Task: estimate the PW91 result for rocksalt magnesium oxide.
Answer: volume 9.5 A^3/atom
Experimentally, it has a volume of 9.34 Å³/atom (296 K, diffraction).

Q: What does DFT-PBE give for SiSn (Pmma)?
A: The volume is 27.7 A^3/atom.

Task: estimate the PET-OMat-S (machine-learned potential) result for Sn3Si2 (Cm).
Answer: volume 29.6 A^3/atom

Task: estimate the DFT-PBE result for Cd1 Hg1 Se2 (#156).
Answer: volume 30.4 A^3/atom

Q: What does MACE-MPA-0 (machine-learned potential) give for D03 Ti$_3$Nb?
A: The volume is 17.3 A^3/atom.

Q: What does DFT-PBE give for C1 Ge1 Si1 Sn1 (#156)?
A: The volume is 19.0 A^3/atom.

Task: estimate the r2SCAN+rVV10 result for Ge2 Sb4 Se1 Te7 (#8).
Answer: volume 30.5 A^3/atom

Q: What does DFT (LDA) give for GaS (gallium(II) sulfide) (#187)?
A: The volume is 20.5 A^3/atom.
In experiments on GaS (P63/mmc), the volume is 21.57 Å³/atom (diffraction).

Task: estimate the rigid-ion Morse (force field) result for Al$_2$O$_3$ (aluminum oxide) (#160).
Answer: volume 8.8 A^3/atom
In experiments on Al2O3 (R-3c), the volume is 8.49 Å³/atom (298 K, diffraction).

Q: What does DFT (LDA) give for SnCuO2 (P4mm) (remark: doubtful: it relaxed to a cell whose proportions differ from the given one's by over 8%)?
A: The volume is 13.5 A^3/atom.

Task: estimate the PET-OMat-S (machine-learned potential) result for Ag3 Sn1 (#59).
Answer: volume 19.5 A^3/atom
In the lab, it shows a volume of 18.49 Å³/atom (diffraction).

Task: estimate the MACE-MPA-0 (machine-learned potential) result for Mg2 O5 Zn3 (#44).
Answer: volume 12.3 A^3/atom

Task: estimate the DFT-PBEsol result for As1 Ba1 Cu2 P1 (#107).
Answer: volume 19.3 A^3/atom

Task: estimate the MACE-MPA-0 (machine-learned potential) result for Cu3 Sn1 (#194).
Answer: volume 14.5 A^3/atom
Experiment gives Cu3 Sn1 (Cmcm) a volume of 14.29 Å³/atom (293 K, diffraction).

Q: What does DFT-r2SCAN give for Ca3La3Pb2 (R-3m)?
A: The volume is 32.9 A^3/atom.

Task: estimate the DFT-r2SCAN result for C2 Ge1 Si1 (#115).
Answer: volume 11.2 A^3/atom

Task: estimate the rev-vdW-DF2 result for Cr1 Ge1 Te3 (#148).
Answer: volume 27.8 A^3/atom
In experiments on it, the volume is 27.36 Å³/atom (270 K, diffraction).

Task: estimate the DFT-PBEsol result for In3GaP4 (Cm).
Answer: volume 24.1 A^3/atom

Q: What does MACE-MPA-0+D3(BJ) (machine-learned potential) give for S1 Te1 W1 (#186)?
A: The volume is 21.2 A^3/atom.

Task: estimate the DFT-PBE result for hcp Al (P63/mmc).
Answer: volume 16.7 A^3/atom
When Al (Fm-3m) is measured, the volume is 16.41 Å³/atom (diffraction).

Q: What does DFT-PBE give for I2 K4 O1 (#139)?
A: The volume is 35.8 A^3/atom.

Q: What does MACE-MPA-0 (machine-learned potential) give for Ga2 Pd1 Pt5 (#139)?
A: The volume is 15.3 A^3/atom.

Task: estimate the MACE-MPA-0 (machine-learned potential) result for ZnGeN$_2$ (zinc germanium nitride) (#166).
Answer: volume 10.1 A^3/atom
Measurements on ZnGeN2 (Pna21) find a volume of 11.40 Å³/atom (diffraction).

Task: estimate the SevenNet-0 (machine-learned potential) result for HfSiO$_4$ (hafnium silicate) (#65).
Answer: volume 10.3 A^3/atom
Experiment gives HfSiO4 (I41/amd) a volume of 10.73 Å³/atom (diffraction).

Task: estimate the r2SCAN+rVV10 result for Sb4SSe3Te2 (Cm).
Answer: volume 28.5 A^3/atom

Task: estimate the DFT-r2SCAN result for Na1 O2 Rb1 (#59).
Answer: volume 17.3 A^3/atom

Q: What does SevenNet-l3i5 (machine-learned potential) give for CsSrBr$_3$ (cesium strontium bromide) (#62)?
A: The volume is 42.2 A^3/atom.

Q: What does DFT-PBEsol give for C3 N1 Zr4 (#221)?
A: The volume is 12.5 A^3/atom.

Task: estimate the DFT-PBEsol result for FeSi-type AuBe.
Answer: volume 12.6 A^3/atom
Measurements on it find a volume of 12.71 Å³/atom (diffraction).

Task: estimate the PET-MAD-S 1.6+D3(BJ) (machine-learned potential) result for In1 N2 Sc1 (#33).
Answer: volume 14.8 A^3/atom

Q: What does DFT-PBEsol give for MgCdZn2O4 (P2/m)?
A: The volume is 10.6 A^3/atom.

Task: estimate the PET-OMat-S (machine-learned potential) result for RbCdBr$_3$ (rubidium cadmium bromide) (#221).
Answer: volume 34.8 A^3/atom